## nitrogen in R-3c, no. 167
r²SCAN+rVV10 results
volume per atom: 20 Å³/atom

## C3H10N9NaO5 in Pc, no. 7
r²SCAN+rVV10 results
volume per atom: 9 Å³/atom
experiment: volume 9.62 Å³/atom (153 K, diffraction)

## RbF4 in P1, no. 1
r2SCAN results
volume per atom: 18 Å³/atom

## Al2Pt2Pd in P4/mbm, no. 127
r2SCAN results
volume per atom: 15 Å³/atom

## C28H26N4O4 in P-1, no. 2
r²SCAN+rVV10 results
volume per atom: 10 Å³/atom

## InMn5Ti6 in Immm, no. 71
r2SCAN results
volume per atom: 16 Å³/atom

## Li2Ba2CeO5 in C2/m
r2SCAN results
volume per atom: 15 Å³/atom

## RbBiHgI6 in P312
r²SCAN+rVV10 results
volume per atom: 46 Å³/atom

## Sn3Ir9Y3Si2 in P-62m, no. 189
r2SCAN results
volume per atom: 17 Å³/atom

## NbCrRu in Amm2
r2SCAN results
volume per atom: 15 Å³/atom

## AlGaCuO4 in P4_122, no. 91
r²SCAN+U results
volume per atom: 10 Å³/atom

## U3MgRb4O12 in Im-3m, no. 229
r2SCAN results
volume per atom: 16 Å³/atom

## LiBH3 in C2/m, no. 12
r2SCAN results
volume per atom: 7 Å³/atom

## NaPrCr2O8 in I-4m2
r2SCAN results
volume per atom: 14 Å³/atom

## Ir3RhHf4 in I4/mmm, no. 139
r2SCAN results
volume per atom: 18 Å³/atom

## TbKTeSe in R3m, no. 160
r²SCAN+rVV10 results
volume per atom: 32 Å³/atom

## Al2Pd4Sr3 in C2/m, no. 12
r2SCAN results
volume per atom: 24 Å³/atom

## ordered SrAuSb0.5As0.5 in P-6m2, no. 187
r²SCAN+rVV10 results
volume per atom: 26 Å³/atom

## Sc7PtCl12 in R-3, no. 148
r2SCAN results
volume per atom: 24 Å³/atom

## ZnAg4Y5 in P4/mmm, no. 123
r2SCAN results
volume per atom: 24 Å³/atom

## VCs2Te2Se in C2/m, no. 12
r²SCAN+rVV10 results
volume per atom: 41 Å³/atom

## AuPt2B2 in I4/mmm, no. 139
r2SCAN results
volume per atom: 13 Å³/atom

## KTbP2O7·2H2O in P2_1/c, no. 14
r2SCAN results
volume per atom: 12 Å³/atom

## AlNa2RbH6 in R3, no. 146
r2SCAN results
volume per atom: 14 Å³/atom